First-principles data

When a neutral vacancy on the O sublattice in tricalcium tungstate [#14] (O-rich) is calculated with DFT-r2SCAN, the ΔEf is 6.40 eV.

We ran DFT-PBEsol on V3AlCd2Ag2O12 [#9] and found that its formation enthalpy is -1.89 eV atom⁻¹.

We ran DFT-HSE06 on Si4P2S5 [#132] and found that its average volume per atom is 38.9 Å³/atom.

When Pd2Cu3Hg2 [I4mm] is calculated with DFT-r2SCAN, the calculated VBM–CBM gap is 0.00 eV.

When interstitial F in cubic scandium sesquioxide [#206] is calculated with the study of a defect (r2SCAN, against HSE06's band edges), the energy of formation of the defect with the Fermi energy at the gap centre, in the growth limit that favours it is 0.47 eV and the fluorine interstitial defect formation energy relative to the pure element, with the Fermi level at midgap is -2.67 eV.

We ran r2SCAN+rVV10 on InKSb [#164] and found that its magnetic moment per atom is 0.00 μ_B/atom.

When Ba6Ca6MgC13O39 [#146] is calculated with an estimate of Ce³⁺'s light (PBEsol ΔSCF and a learned potential's force constants, scaled to measurement), the estimated Ce³⁺ 5d→4f emission energy is 3.26 eV.

We ran DFT-r2SCAN on SnNi3Ge [#187] and found that its magnetic moment per atom is 0.00 μ_B/atom.

When indium orthophosphate(110) [#62] is calculated with DFT-r2SCAN, the specific surface energy is 0.75 J m-2.

When AlCuBa [#198] is calculated with DFT-r2SCAN, the incompressibility is 43 GPa.

When AcLuGdO3N [#62] is calculated with DFT-r2SCAN, the incompressibility is 147 GPa.

We ran DFT-HSE06 on Al3ScCaO7 [#4] and found that its average volume per atom is 12.2 Å³/atom.

When HfZnP2 [P3m1] is calculated with DFT-r2SCAN, the average volume per atom is 19.4 Å³/atom.

When ZnPt2 [#51] is calculated with DFT-PBEsol, the formation enthalpy is -0.38 eV atom⁻¹.

We ran vdW-DF-cx on Hf2NSe2 [R-3m] and found that its formation enthalpy is -1.47 eV atom⁻¹.

We ran DFT-HSE06 on V2TiZnO8 [#12] and found that its magnetic moment per atom is 0.00 μ_B/atom.